First-principles data

## Li3TaS4 (P-43m)
SOGGA results
ΔH_f: -1.09 eV/atom

## KLi2SbS4 (I-42m)
r2SCAN+D3(BJ) results
ΔH_f: -1.11 eV/atom

## Ba2SrAg (P4/mmm)
optB88-vdW results
remark: doubtful: it includes the strain energy of another functional's geometry
ΔH_f: -0.14 eV/atom

## CdGa2Se2 (R-3m)
HSE06 hybrid DFT results
ΔH_f: -0.44 eV/atom

## ZrPd3B (Pm-3m)
DFT-LDA results
ΔH_f: -0.35 eV/atom

## Ga2BiSbS4 (P2)
BEEF-vdW results
ΔH_f: -0.42 eV/atom

## GaN (R3m)
r2SCAN meta-GGA results
ΔH_f: -0.65 eV/atom
observed: GaN (P63mc): formation enthalpy = -100 kJ/mol, or -0.54 eV/atom

## RbNa2CuO2 (I4/mmm)
WC results
ΔH_f: -1.18 eV/atom

## Sc2ZrZn (P4/mmm)
mBEEF results
ΔH_f: -0.20 eV/atom

## Mo2SSe2Te (P3m1)
SCAN+rVV10 results
ΔH_f: -0.42 eV/atom

## Pb2Sn2S3Se (Cm)
N12 results
ΔH_f: -0.40 eV/atom

## SrMgZn2 (R3m)
r2SCAN meta-GGA results
ΔH_f: -0.16 eV/atom

## Zr2VRh (P4/mmm)
RPA@r2SCAN results
ΔH_f: -0.38 eV/atom

## YZrIn4 (F-43m)
PET-MAD-S 1.6 (machine-learned potential) results
ΔH_f: -0.30 eV/atom

## In3SbAs2 (I-4m2)
DFT (PBEsol) results
ΔH_f: -0.14 eV/atom

## CaIrAg (Imma)
PET-OMAD-S (machine-learned potential) results
ΔH_f: -0.24 eV/atom

## PbSnSeTe (Pmm2)
DFT (PBEsol) results
ΔH_f: -0.40 eV/atom

## Ti3WAl4 (C2/m)
DFT (PBEsol) results
ΔH_f: -0.32 eV/atom

## Nb6Ga2C (P4/mmm)
DFT-LDA results
remark: doubtful: it includes the strain energy of another functional's geometry
ΔH_f: -0.24 eV/atom

## TiRhCo4 (F-43m)
MACE-MPA-0 (machine-learned potential) results
ΔH_f: -0.21 eV/atom

## HgAlSbTe (R3m)
PET-OMAD-S+D3(BJ) (machine-learned potential) results
ΔH_f: -0.06 eV/atom

## Cd2Sn2AsBiSb2 (C2)
DFT-LDA results
ΔH_f: 0.01 eV/atom

## Sr2Rh (Fm-3m)
optB88-vdW results
ΔH_f: -0.22 eV/atom

## In5Al2Sb7 (R3m)
PET-OMat-S (machine-learned potential) results
ΔH_f: -0.11 eV/atom

## HfTi2SiO8 (Cmm2)
r2SCAN meta-GGA results
ΔH_f: -3.24 eV/atom

## Ca2Pt3Si (R-3m)
DFT-LDA results
ΔH_f: -1.03 eV/atom

## Ag3Al5 (Amm2)
BEEF-vdW results
ΔH_f: 0.02 eV/atom

## Y4CNS2 (P2/m)
DFT (PBEsol) results
ΔH_f: -1.72 eV/atom

## CdSnZn2Te4 (C2/m)
DFT-LDA results
remark: doubtful: it includes the strain energy of another functional's geometry
ΔH_f: -0.20 eV/atom

## Ga3AlPAs3 (Pmm2)
BEEF-vdW results
ΔH_f: -0.41 eV/atom

## Pb2MgSn2S5 (R-3m)
optB86b-vdW results
remark: doubtful: it includes the strain energy of another functional's geometry
ΔH_f: -0.80 eV/atom

## BaAl2S4 (I422)
HSE06 hybrid DFT results
ΔH_f: -1.67 eV/atom